Simulation summary

PET-OMAD-S+D3(BJ) (machine-learned potential) run on ZnHgSeTe (R3m, #160) finished: volume = 27 Å³ per atom
PBE run on Zr2SrBa3O8 (Amm2, #38), -1.5% uniaxial strain parallel to [001] finished: volume = 17 Å³ per atom
revPBE run on tungsten monophosphide (WP) (P-6m2, #187) finished: volume = 15 Å³ per atom; vs experiment: WP (Pnma): volume = 14.39 Å³/atom (diffraction)
r2SCAN run on GeSi3 (P2/m, #10), (001) biaxial strain, ε = +1.6% finished: volume = 21 Å³ per atom